{"formula": "TaS (tantalum monosulfide)", "sg": "R-3m", "xc": "PET-MAD-S 1.6 (machine-learned potential)", "remark": "without LO-TO splitting", "top zone-centre optical mode [cm-1]": 128}
{"formula": "CdBeSe2", "sg": "Pmc2_1", "xc": "PET-OMat-S (machine-learned potential)", "remark": "without LO-TO splitting", "top zone-centre optical mode [cm-1]": 504}
{"formula": "In2ZrBr6", "sg": "P-3m1", "xc": "rVV10", "remark": "without LO-TO splitting", "top zone-centre optical mode [cm-1]": 214}
{"formula": "Al5Ir4Rh", "sg": "P4/mmm", "xc": "PBEsol", "remark": "without LO-TO splitting", "top zone-centre optical mode [cm-1]": 445}
{"formula": "Pb2HfTiO6", "sg": "Imm2", "case": "at 8 GPa", "xc": "r2SCAN", "remark": "without LO-TO splitting", "top zone-centre optical mode [cm-1]": 853}
{"formula": "Pb2GeSiO8", "sg": "C2/m", "case": "on the lattice of Sn2GeSiO8", "xc": "r2SCAN", "remark": "doubtful: a control may not isolate what it is meant to, or may not be quite as described; without LO-TO splitting", "top zone-centre optical mode [cm-1]": 852}
{"formula": "rock-salt BaO", "sg": "Fm-3m", "xc": "PBEsol", "remark": "without LO-TO splitting", "top zone-centre optical mode [cm-1]": 78, "measured": "highest zone-centre phonon = 146 cm⁻¹ (infrared TO mode)"}
{"formula": "Mg2C3", "sg": "C2/m", "case": "+3.6% uniaxial strain along [001]", "xc": "r2SCAN", "remark": "without LO-TO splitting", "top zone-centre optical mode [cm-1]": 1727}
{"formula": "ZnLiRbF6", "sg": "P312", "case": "-0.75% [0001] uniaxial strain", "xc": "r2SCAN", "remark": "without LO-TO splitting", "top zone-centre optical mode [cm-1]": 490}
{"formula": "Cu4RhSc", "sg": "F-43m", "xc": "PET-OMAD-S (machine-learned potential)", "remark": "without LO-TO splitting", "top zone-centre optical mode [cm-1]": 361}
{"formula": "Pb2SnSTe2", "sg": "P3m1", "case": "at 6 GPa", "xc": "LDA", "remark": "without LO-TO splitting", "top zone-centre optical mode [cm-1]": 203}
{"formula": "Nb5C2N3", "sg": "P-6m2", "xc": "PET-OMat-S (machine-learned potential)", "remark": "without LO-TO splitting", "top zone-centre optical mode [cm-1]": 657}
{"formula": "B2 CoFe", "sg": "Pm-3m", "case": "+1.2% biaxial strain in the (110) plane", "xc": "MEAM (force field)", "remark": "without LO-TO splitting", "top zone-centre optical mode [cm-1]": 290}
{"formula": "SrHfCoAs2", "sg": "I-4m2", "xc": "PET-OMat-S (machine-learned potential)", "remark": "without LO-TO splitting", "top zone-centre optical mode [cm-1]": 239}
{"formula": "MoNbTi6Ge4", "sg": "C2/m", "xc": "PET-OMat-S (machine-learned potential)", "remark": "without LO-TO splitting", "top zone-centre optical mode [cm-1]": 306}
{"formula": "MgMo2O4", "sg": "Fd-3m", "case": "at 3 GPa", "xc": "r2SCAN", "remark": "without LO-TO splitting", "top zone-centre optical mode [cm-1]": 764}